Crystal; Symmetry; Theory; Remark; Result; lab value
Na2CrCl4; P21/c, monoclinic; r2SCAN+U; -; mean atomic volume 23 A^3/atom; volume = 22.69 Å³/atom (diffraction)
Mn2Pb15Se3; R-3m; r2SCAN+rVV10; -; mean atomic volume 28 A^3/atom; -
BeClF; Pna21, orthorhombic; DFT-r2SCAN; -; "volumetric mass density 2.05 g/cm^3; E_hull (compound itself excluded from the hull) 26 meV per atom; cohesive energy 4.54 eV atom⁻¹"; -
PrZnGa; P-6m2, hexagonal; DFT-r2SCAN; 4f levels left out; calculated VBM–CBM gap 0.0 eV; -
NaCu3ZrS4; P-43m, cubic; r2SCAN+rVV10; -; formation energy -0.9 eV atom⁻¹; -
NaBi3O4I2; Cmcm, orthorhombic; DFT-PBE; -; magnetic moment 0.0 μB per atom; -
SrNi2GeP; P4/nmm, tetragonal; DFT-r2SCAN; -; "E_hull (compound itself excluded from the hull) 26 meV per atom; Fermi-level density of states 0.60 per eV per atom"; -
PbV2O7; C2; the learned potential PET-OMATPES, at its own relaxed structure and not DFT's; -; "mean atomic volume of the MLFF-optimized structure 15.33 A^3/atom; MLFF-predicted E_form after MLFF relaxation -1.944 eV atom⁻¹; ΔE_MLIP vs. competing phases (all phases MLIP-relaxed) 74 meV per atom"; -
CaNiSn; P4/nmm; DFT-r2SCAN; -; calculated VBM–CBM gap 0.0 eV; -
NaSbSe2; R-3m, rhombohedral; r2SCAN+rVV10; -; "volumetric mass density 4.95 g/cm^3; E_hull (compound itself excluded from the hull) 24 meV per atom; cohesive energy 3.06 eV atom⁻¹"; NaSbSe2 (β, NaCl type, high-temperature modification, Fm-3m): density = 4.73 g/cm³ (X-ray density)
CsN3; C2/m, monoclinic; DFT-HSE06; -; calculated VBM–CBM gap 5.6 eV; -
Na3Mn5O10; C2/m, monoclinic; r2SCAN+U; -; volumetric mass density 4.00 g/cm^3; -
Ir5Zn6; R-3m, rhombohedral; DFT-r2SCAN; -; mean atomic volume 14 A^3/atom; -
YbRhAs; P-62m, hexagonal; DFT-r2SCAN; -; "modulus of rigidity (G) 61 GPa; modulus of elasticity 156 GPa"; -
ordered SrSb0.5As0.5; P31m, trigonal; DFT-r2SCAN; -; "volumetric mass density 4.51 g/cm^3; E_hull (compound itself excluded from the hull) 17 meV per atom; cohesive energy 3.47 eV atom⁻¹"; -
OsSi3P3H; Cmc21, orthorhombic; DFT-HSE06; -; calculated lowest direct bandgap 2.60 eV; -